DFT results

ZrTaAu8 in Cmmm was studied in HSE06 hybrid DFT, where its volume per atom equals 17.9 Å³/atom.
Within HSE06 hybrid DFT, Ca$_{6}$Cd$_{2}$N in Fm$\bar{3}$m (+0.5% isotropic strain within the (111) plane) is found to have a volume per atom of 29.5 Å³/atom.
Within GGA-PBEsol, copper(II) aluminate spinel (uniaxial strain ∥ [111]: -0.5%) is found to have a volume per atom of 9.4 Å³/atom. In the lab, unstrained CuAl2O4 (Fd-3m) shows a volume of 9.33 Å³/atom (diffraction).
Within SevenNet-l3i5 (machine-learned potential), diiron silicide in P$\bar{3}$m1 (uniaxial strain ∥ [0001]: -1.6%) is found to have a volume per atom of 10.7 Å³/atom.
Within GGA-PBEsol, Cu2InAlO4 in P2/m (-0.5% biaxial strain in the (100) plane) is found to have a volume per atom of 11.7 Å³/atom.
Sr$_{2}$Sc$_{2}$O$_{5}$ in P4/mmm was studied in CHGNet 0.3.0 (machine-learned potential), where its volume per atom equals 14.8 Å³/atom.
Within GGA-PBEsol, ZrTi3Ge2 in Fmm2 (+0.8% uniaxial strain along [100]) is found to have a volume per atom of 16.8 Å³/atom.
C$_{12}$H$_{14}$Cl$_{4}$N$_{4}$O$_{2}$Pt in P$\bar{1}$ (pressurized to 3 GPa) was studied in rVV10, where its volume per atom equals 9.8 Å³/atom. Experiment gives C12H14Cl4N4O2Pt (P-1) at ambient pressure a volume of 11.39 Å³/atom (173 K, diffraction).
Within r²SCAN+D3(BJ), Pd$_{5}$SnTe$_{2}$ in I4/mmm is found to have a volume per atom of 19.6 Å³/atom.
Within DFT-LDA, Ga$_{2}$AlN$_{2}$P in Imm2 is found to have a volume per atom of 13.6 Å³/atom.
ScTi$_{2}$As in Cmcm was studied in GGA-PBEsol, where its volume per atom equals 17.4 Å³/atom.
Within PET-OMat-S (machine-learned potential), FeIr$_{8}$ in I4/mmm is found to have a volume per atom of 14.1 Å³/atom.
Within GGA-PBEsol, vanadium disilicide in I4/mmm is found to have a volume per atom of 12.5 Å³/atom. In experiments on VSi2 (P6422), the volume is 12.82 Å³/atom (diffraction).
SrMnF$_{6}$ in P312 was studied in SCAN, where its volume per atom equals 15.3 Å³/atom.
ErFeC$_{2}$ in Amm2 was studied in SOGGA11, where its volume per atom equals 12.4 Å³/atom.
Within GAM, Ba$_{2}$SrIrO$_{6}$ in Fm$\bar{3}$m is found to have a volume per atom of 16.4 Å³/atom. Experimentally, Ba2SrIrO6 (R-3m) has a volume of 15.63 Å³/atom (298 K, diffraction).
wolframite-type magnesium tungsten oxide in P2/c (+1% isotropic strain within the (001) plane) was studied in r2SCAN meta-GGA, where its volume per atom equals 11.1 Å³/atom. In the lab, unstrained MgWO4 (P2/c) shows a volume of 10.98 Å³/atom (diffraction).
laitakarite (Bi$_{4}$Se$_{3}$) (uniaxial strain ∥ [11$\bar{2}$0]: -1.2%) was studied in vdW-DF3-opt2, where its volume per atom equals 30.4 Å³/atom. Experimentally, unstrained Bi4Se3 (R-3m) has a volume of 30.08 Å³/atom (diffraction).
Within HSE06 hybrid DFT, CdHg2ZnTe4 in I-4 (+0.8% biaxial strain in the (001) plane) is found to have a volume per atom of 33.8 Å³/atom.
Within MS2, cristobalite-type germanium oxide in P4$_{1}$2$_{1}$2 is found to have a volume per atom of 14.7 Å³/atom. In experiments on GeO2 (P42/mnm), the volume is 9.23 Å³/atom (diffraction).
Within HSE06 hybrid DFT, NaGeBiTe$_{3}$ in P3m1 is found to have a volume per atom of 30.9 Å³/atom.
hafnium(IV) selenide in P4$_{2}$/nmc was studied in PET-OMat-S (machine-learned potential), where its volume per atom equals 24.2 Å³/atom.
In$_{2}$GaBAs$_{4}$ in I$\bar{4}$2m was studied in HSE06 hybrid DFT, where its volume per atom equals 22.7 Å³/atom.
Within SCAN+rVV10, AgP3O8 in C2/m is found to have a volume per atom of 11.4 Å³/atom.
TiTaRu$_{2}$Si$_{4}$ in P4mm was studied in r²SCAN-L, where its volume per atom equals 14.8 Å³/atom.
Within rVV10, C$_{16}$H$_{4}$Cl$_{4}$N$_{4}$ in P$\bar{1}$ (pressurized to 4 GPa) is found to have a volume per atom of 10.6 Å³/atom. When C16H4Cl4N4 (P-1) at ambient pressure is measured, the volume is 12.89 Å³/atom (296 K, diffraction).
Within PET-OMat-S (machine-learned potential), cobalt arsenic sulfide in P2$_{1}$/c is found to have a volume per atom of 15.0 Å³/atom. Experimentally, CoAsS (Pca21) has a volume of 14.51 Å³/atom (diffraction).
La3LuCu4Sn2 in Amm2 was studied in PET-OMat-S (machine-learned potential), where its volume per atom equals 23.2 Å³/atom.
C$_{6}$H$_{6}$F$_{8}$O$_{6}$ in C2/c was studied in PET-OMat-S+D3(BJ) (machine-learned potential), where its volume per atom equals 10.7 Å³/atom. Measurements on it find a volume of 11.06 Å³/atom (293 K, diffraction).
Within PET-OMat-S (machine-learned potential), Be$_{2}$Hg$_{3}$Se$_{2}$Te$_{3}$ in R3m is found to have a volume per atom of 28.6 Å³/atom.
Within PET-MAD-S 1.6 (machine-learned potential), Pb4Ge7C5 in Pm (at 5 GPa) is found to have a volume per atom of 18.2 Å³/atom.
Within r2SCAN meta-GGA, MgScTi$_{4}$Ni$_{6}$ in I4/mmm (uniaxial strain ∥ [110]: -0.8%) is found to have a volume per atom of 14.0 Å³/atom.